Calculated properties

Task: estimate the DFT (r2SCAN) result for a titanium atom occupying a tin lattice site in AgBiSnS$_{4}$ [Imma] (substituted fraction x = 1/4).
Answer: lattice constant a 7.658 angstrom, cell length b 7.899 angstrom, c-axis length 11.17 angstrom, average distance from the dopant site to its 6 nearest neighbors 2.486 angstrom and ΔV/V (per-atom volumes) -2.045 %

Q: What does DFT-PBEsol give for the (010) surface of LaY2RhPd2Sn3 [Amm2] (6.5 Å film)?
A: The density of states N(E) averaged over approximately E$_{F}$ ± 0.2 eV is 0.691 states/eV per atom.

Task: estimate the DFT-PBEsol result for Hf substituting for W (site 1 of 2) in W2Ru3Ir3 [P-6m2] (1 in 6).
Answer: substitutional energy -0.56 eV

Task: estimate the hybrid DFT (HSE06) result for chalcopyrite ZnSiP$_{2}$.
Answer: lattice constant a 5.403 angstrom, c-axis length 10.46 angstrom, crystallographic density D$_{x}$ 3.379 g/cm³, average nearest-neighbour interatomic distance 2.286 angstrom and average nearest-neighbor distance around Si (CN = 4) 2.254 angstrom
Experimentally, it has a = 5.4, c = 10.44 Å and a density of 3.39 g/cm³ (X-ray).